Computed values

crystal	symmetry	case	theory	remark	result	measured
CuI	P3m1, trigonal	under biaxial strain of +2% in the (0001) plane	PBE+D3(BJ)	-	CBM effective mass 0.21 m_e	unstrained CuI (F-43m): electron mass = 0.33 m_e (weighted average over directions)
In3Ni2	P-3m1, trigonal	+1.5% biaxial strain in (11-20), no Poisson relaxation	WC	-	N(E) within ~0.2 eV of EF 0.336 states/eV per atom	-
TaNbSe3	P21/m	-	r2SCAN+rVV10	-	N(E) within ~0.2 eV of EF 0.393 states/eV per atom	-
SnCdS2	P4/nmm, tetragonal	pressure: 2 GPa	r2SCAN+rVV10	-	V/N 22 Å^3/atom	-
Al4VNbSc2Sb4	C222, orthorhombic	under biaxial strain of +0.8% in the (010) plane	MACE-MPA-0 (machine-learned potential)	-	V/N 20 Å^3/atom	-
TiO2	P42/mnm	on the lattice of GeO2	PBE0	-	computed Eg^dir 4.232 eV	unstrained TiO2 (rutile, P42/mnm): smallest direct gap = 3.2 eV
rock salt LaTe	Fm-3m, cubic	-	r²SCAN	-	V/N 34 Å^3/atom	volume = 33.32 Å³/atom (diffraction)
NbWMo2S8	Pmm2	-3% uniaxial strain along [100]	r²SCAN	-	computed E_gap 0.0 eV	-
GeBi2Sb2Te7	P3m1	-2.4% biaxial strain in the (0001) plane	PBE0@PBE	-	computed E_gap 1.0 eV	-
ordered Sn1.5Si0.5C	P3m1, trigonal	pressure: 2 GPa	LDA	doubtful	N(E) within ~0.2 eV of EF 0.291 states/eV per atom	-
AuMnSi	F-43m	-	PBEsol	-	magnetic moment per atom 1.3 Bohr magnetons per atom	-
Nb2Ta2AsN3	C2, monoclinic	-	PET-OMAD-S (machine-learned potential)	-	G_VRH 132.1 GPa; isotropic Young's modulus in the Voigt–Reuss–Hill (VRH) scheme 336.0 GPa	-
epsilon-CoSi	-	-	PBEsol	without LO-TO splitting	top zone-centre optical mode 440 cm⁻¹	highest zone-centre phonon = 423.4 cm⁻¹ (B20 cubic, single crystal, 40 K, inelastic neutron scattering)
Ni2LaGe2	I4/mmm, tetragonal	-	LDA	-	lowest q = 0 optical phonon frequency ν_opt (minus sign if imaginary) 36.00 cm⁻¹	-
tetragonal Ta5Si3	-	under biaxial strain of -0.5% in the (001) plane	LDA	-	N(E) within ~0.4 eV of EF 0.359 states/eV per atom; strain-induced change in total energy 1.103 meV/atom; direction-averaged in-plane stress σip (positive for tension) -2.274 GPa	-
GaSb	-	-	PBEsol	-	bulk modulus B0 52 GPa	bulk modulus = 56.3 GPa (zincblende)
Ga5PAs3Sb	R3m, rhombohedral	in the In5PAs3Sb lattice	GFN1-xTB (tight binding)	-	lowest q = 0 optical phonon frequency ν_opt (minus sign if imaginary) 32.39 cm⁻¹	-
Nb2CN	P3m1	+3.6% uniaxial strain along [1-100]	optB88-vdW	-	N(E) within ~0.2 eV of EF 0.644 states/eV per atom; average Fermi velocity 3.920 10⁵ m/s	-
zinc-blende BeSe	F-43m	+3% shear strain between [110] and [001]	PBEsol	-	avg. NN distance rNN 2.207 Å; shortest Be–X distance (X in the first shell) 2.207 Å; maximum first-shell Be–neighbour separation r_max 2.240 Å	-
CaCdPCl	Pmm2	-	PET-OMat-S (machine-learned potential)	-	bulk modulus B0 39 GPa	-
WNbTe4	P-6m2, hexagonal	[1-100] axis strained uniaxially by +1%	rev-vdW-DF2	-	mean transverse normal strain -0.259 %	-
LaPtIn	P-62m	-	PET-MAD-S 1.6 (machine-learned potential)	-	V/N 24 Å^3/atom	-
HInO2	Pa-3, cubic	-	HSE06	-	computed Eg^dir 3.360 eV	HInO2 (Pmn21): optical gap = 3.7 eV (at an unstated temperature, by diffuse reflectance, on a powder)
antifluorite Mg2Si	-	-	SevenNet-0 (machine-learned potential)	-	vL (polycrystal) 6.477 km/s; transverse sound velocity vt of the polycrystalline aggregate 3.316 km/s; θD from the mean sound velocity 397.9 K	Debye temperature = 450 K
ordered W0.5Mo0.5Se2	P-6m2, hexagonal	under biaxial strain of +2.25% in the (0001) plane	PBE+D3(BJ)	-	lowest q = 0 optical phonon frequency ν_opt (minus sign if imaginary) 27.20 cm⁻¹	-
Nb2Zr2HfN5	R3m, rhombohedral	under biaxial strain of +1.6% in the (0001) plane	PBE	-	V/N 12 Å^3/atom	-
Al3Co2Ni	P-3m1, trigonal	-	PBE	-	theoretical density 6.020 g/cm^3; avg. NN distance rNN 2.476 Å; a 4.061 Å; c-axis lattice parameter 4.973 Å; avg. NN distance at the Co site (8 neighbors) 2.484 Å	-
ordered Mo0.5W0.5S2	P-6m2, hexagonal	under biaxial strain of -1% in the (0001) plane	GFN1-xTB (tight binding)	doubtful: it relaxed to a cell whose proportions differ from the given one's by over 8%	V/N 17 Å^3/atom	-
Pb2SnHfO6	R3m	-	PBE0	-	computed E_gap 5.1 eV	-
PtSnWSe6	P3m1	at 0.5 GPa	rev-vdW-DF2	-	N(E) within ~0.2 eV of EF 0.205 states/eV per atom	-
CrPb2N2	I4/mmm, tetragonal	-	PET-OMat-S (machine-learned potential)	doubtful: it includes the strain energy of another functional's geometry	E_form 0.5 eV atom⁻¹	-
SrCsCl3	Cm, monoclinic	[100] axis strained uniaxially by +1.5%	GW (G0W0 from PBE)	-	computed E_gap 7.6 eV	-